Simulation summary

Calculations on cubic ScIn3N4 [Pm-3m] with PET-OMAD-S (machine-learned potential) yield a Voigt–Reuss–Hill shear modulus of 108.2 GPa, an isotropic Young's modulus in the Voigt–Reuss–Hill (VRH) scheme of 271.3 GPa, a c11 of 300.2 GPa, a c12 of 124.7 GPa, a c44 of 124.5 GPa and a Poisson's ratio from the Hill-averaged bulk and shear moduli of 0.253.
With PET-OMat-S (machine-learned potential), we obtain for tetragonal Zn2HgTe3 [I-4m2] a Voigt–Reuss–Hill shear modulus of 18.34 GPa, an isotropic Young's modulus in the Voigt–Reuss–Hill (VRH) scheme of 47.54 GPa, a c11 of 67.64 GPa, a c12 of 17.63 GPa, a c13 of 31.55 GPa and a c33 of 53.36 GPa.
Calculations on zinc-blende SiGe with SevenNet-l3i5 (machine-learned potential) yield a Voigt–Reuss–Hill shear modulus of 39.86 GPa, an isotropic Young's modulus in the Voigt–Reuss–Hill (VRH) scheme of 102.4 GPa, an energy per atom referenced to the Pmm2 structure of 18.30 meV/atom, a Poisson's ratio from the Hill-averaged bulk and shear moduli of 0.284, a Vickers hardness H_V from an empirical formula of 6.019 GPa and a polycrystalline longitudinal sound velocity of 5.881 km s⁻¹.
With SevenNet-l3i5 (machine-learned potential), we obtain for rhombohedral BiTiO3 [R3m] a Voigt–Reuss–Hill shear modulus of 38.63 GPa, an isotropic Young's modulus in the Voigt–Reuss–Hill (VRH) scheme of 100.8 GPa, a c11 of 154.5 GPa, a c12 of 80.10 GPa, a c13 of 55.30 GPa and a c33 of 106.1 GPa.
With GFN1-xTB (tight binding), we obtain for wurtzite InN a Voigt–Reuss–Hill shear modulus of 28.54 GPa, an isotropic Young's modulus in the Voigt–Reuss–Hill (VRH) scheme of 76.19 GPa, a c11 of 118.6 GPa, a c12 of 56.93 GPa, a c13 of 52.32 GPa and a c33 of 130.7 GPa. Measurements on it find a C12 of 104 GPa (wurtzite, 300 K). Measurements on InN (P63mc) find a C11 of 225 GPa (film, grazing-incidence inelastic x-ray scattering), a C13 of 108 GPa (film, grazing-incidence inelastic x-ray scattering) and a C33 of 265 GPa (film, grazing-incidence inelastic x-ray scattering).
Calculations on rhombohedral Mo6Cu7 [R-3m] with EAM (force field) yield a Voigt–Reuss–Hill shear modulus of 67.63 GPa, an isotropic Young's modulus in the Voigt–Reuss–Hill (VRH) scheme of 177.8 GPa, a c11 of 291.9 GPa, a c12 of 129.9 GPa, a c13 of 96.63 GPa and a c33 of 229.3 GPa.
With MACE-MPA-0 (machine-learned potential), we obtain for tetragonal Cs2AuPI6 [P4/mmm] a Voigt–Reuss–Hill shear modulus of 9.39 GPa, an isotropic Young's modulus in the Voigt–Reuss–Hill (VRH) scheme of 23.86 GPa, a c11 of 51.03 GPa, a c12 of 16.02 GPa, a c13 of 8.70 GPa and a c33 of 15.56 GPa.
With PET-OMAD-S (machine-learned potential), we obtain for monoclinic Nb4Ta2C3 [C2/m] a Voigt–Reuss–Hill shear modulus of 78.37 GPa, an isotropic Young's modulus in the Voigt–Reuss–Hill (VRH) scheme of 208.0 GPa, a Poisson's ratio from the Hill-averaged bulk and shear moduli of 0.327, a polycrystalline longitudinal sound velocity of 5.436 km s⁻¹, a transverse sound velocity v_t of the polycrystalline aggregate of 2.755 km s⁻¹ and an elastic-constant Debye temperature T_D of 383.8 K.
Calculations on orthorhombic WVC2 [Pmm2] with MACE-MPA-0 (machine-learned potential) yield a Voigt–Reuss–Hill shear modulus of 187.5 GPa and an isotropic Young's modulus in the Voigt–Reuss–Hill (VRH) scheme of 486.1 GPa.
With PET-MAD-S 1.6 (machine-learned potential), we obtain for monoclinic TiNbSi4 [P21/m] a Voigt–Reuss–Hill shear modulus of 93.43 GPa, an isotropic Young's modulus in the Voigt–Reuss–Hill (VRH) scheme of 229.7 GPa, a Poisson's ratio from the Hill-averaged bulk and shear moduli of 0.230, a polycrystalline longitudinal sound velocity of 7.402 km s⁻¹, a transverse sound velocity v_t of the polycrystalline aggregate of 4.385 km s⁻¹ and an elastic-constant Debye temperature T_D of 594.1 K.
Calculations on YSc2InN4 [I4/mmm] with PET-MAD-S 1.6 (machine-learned potential) yield a Voigt–Reuss–Hill shear modulus of 122.4 GPa, an isotropic Young's modulus in the Voigt–Reuss–Hill (VRH) scheme of 300.0 GPa, a c11 of 330.8 GPa, a c12 of 92.75 GPa, a c13 of 113.3 GPa and a c33 of 337.3 GPa.
Calculations on trigonal Hf2Si3C5 [P3m1] with PET-OMAD-S+D3(BJ) (machine-learned potential) yield a Voigt–Reuss–Hill shear modulus of 47.66 GPa, an isotropic Young's modulus in the Voigt–Reuss–Hill (VRH) scheme of 131.5 GPa, a c11 of 333.2 GPa, a c12 of 99.01 GPa, a c13 of 96.29 GPa and a c33 of 388.8 GPa.